Calculated properties

crystal; symmetry; system; lab value; functional; remark; result
Ru3Si2; P-6m2; -; -; DFT (LDA); -; ΔH_f -0.12 eV atom⁻¹
NbRu2IrO8; Imm2, No. 44; at 10 GPa; -; DFT-r2SCAN; -; cell volume per atom 10.5 A^3/atom
Mo2PtCo; P3m1, No. 156; -; -; MACE-MPA-0 (machine-learned potential); without LO-TO splitting; maximum zone-center phonon frequency (no LO-TO splitting) 188 cm^-1
Zn2AsBr; P3m1, No. 156; -1.5% biaxial strain in the (11-20) plane; -; PET-MAD-S 1.6 (machine-learned potential); -; cell volume per atom 25.1 A^3/atom
MoZrN2; P-6m2, No. 187; -; -; DFT-PBEsol; doubtful; avg. Fermi velocity v_F 2.654 10⁵ m/s
Ta3SnS6; P6_3/mcm, No. 193; -2.4% biaxial strain in the (11-20) plane; -; DFT-PBE; -; calculated energy gap 0.00 eV
ordered W0.5Mo0.5B2; P-3m1, No. 164; P-3m1 order with 0% unlike pairs; -; MACE-MPA-0 (machine-learned potential); -; ΔH_f -0.40 eV atom⁻¹
SnSi5C6; P3m1, No. 156; +2% uniaxial strain along [0001], other dimensions held; -; revPBE+D3(BJ); -; calculated smallest direct gap 2.491 eV
HfVN2; Pmmn; -; -; DFT-PBE; -; Θ_D (elastic) 570.7 K
Pt2Pd2GeSi3; Pm; +2% biaxial strain in the (001) plane, other dimensions held; -; DFT-PBE; -; "average DOS within approximately ±0.2 eV of the Fermi level 0.260 states/eV per atom; energy relative to the unstrained structure 12.09 meV/atom; mean biaxial stress (tension positive) 5.843 GPa"
rutile HfO2; -; -; HfO2 (P21/c): volume = 11.53 Å³/atom (diffraction); DFT-r2SCAN; -; cell volume per atom 12.4 A^3/atom
Fe3Co2Ni; P-3m1; +1.5% biaxial strain in the (0001) plane; -; EAM (force field); -; "energy relative to the unstrained structure 5.751 meV/atom; mean biaxial stress (tension positive) 5.222 GPa"
PtPdTe2Se2; Pm; +2.4% uniaxial strain along [010]; -; DFT-PBEsol; -; "cell parameter a 4.859 Å; b-axis lattice constant 4.003 Å; unit-cell edge length c 6.720 Å; D_calc 9.081 g/cc; mean distance to the closest neighbouring atom 2.593 Å; shortest bond length from Pd to its first coordination sphere 2.583 Å"
Tl; P6_3/mmc, No. 194; -1% biaxial strain in the (0001) plane; unstrained Tl (α, P63/mmc): a = 3.456, c = 5.526 Å (298 K); DFT-PBE; -; "cell parameter a 3.581 Å; maximum distance from Tl to its first-shell neighbors 3.581 Å"
zeta′-Au5Sn; -; +0.8% biaxial strain in the (10-10) plane; -; DFT-PBEsol; -; "average DOS within approximately ±0.2 eV of the Fermi level 0.271 states/eV per atom; mean biaxial stress (tension positive) 1.031 GPa"
In5Sb4Bi; R3m; +2.4% biaxial strain in the (0001) plane, other dimensions held; -; DFT-PBEsol; -; "energy relative to the unstrained structure 11.80 meV/atom; mean biaxial stress (tension positive) 2.106 GPa"